Calculated properties

When monoclinic K2Ge2Se5 [C2/c, No. 15] (temperature: 300) is calculated with Boltzmann equation in r²SCAN+rVV10, the mean relative phonon linewidth at 300 K (dispersion-corrected r2SCAN) is 8.1 %.
We ran r2SCAN on trigonal TaRe2 [P-3m1, No. 164] and found that its charge-current spin polarization P_j (majority spin positive) is 0.0 %, its smallest principal value of the plasma frequency tensor is 7.62 eV, its intraband plasma frequency maximised over crystal directions is 8.23 eV, its average ρλ product is 6.1 10⁻¹⁶ Ω m², its best-axis ρλ product is 5.8 10⁻¹⁶ Ω m² and its ρλ figure of merit along the least favorable axis is 6.9 10⁻¹⁶ Ω m².
When tetragonal LuBi2O4Br [P4/mmm, No. 123] is calculated with r2SCAN, the mean atomic volume is 17.1 Å³/atom. Experimentally, it has a volume of 16.82 Å³/atom (diffraction).
When tetragonal NaCa2Pd3H2 [P4/mmm, No. 123] is calculated with r2SCAN, the heat of formation is -0.50 eV atom⁻¹.
When La2Pt2I [P63/mmc] is calculated with r²SCAN+rVV10, the mean atomic volume is 29.6 Å³/atom.
We ran r²SCAN+rVV10 on Sr2Sb2O2Se3 [C2/m] and found that its magnetization M is 0.00 μ_B/atom.
When LiOs2Si2 [I4/mmm] is calculated with r2SCAN, the magnetization M is 0.00 μ_B/atom.
We ran r²SCAN+rVV10 on monoclinic LuScW2N6 [Cm, No. 8] and found that its ρ is 9.86 g/cc, its signed distance to the hull of all other phases (positive above) is 21 meV atom⁻¹ and its E_coh is 6.64 eV atom⁻¹.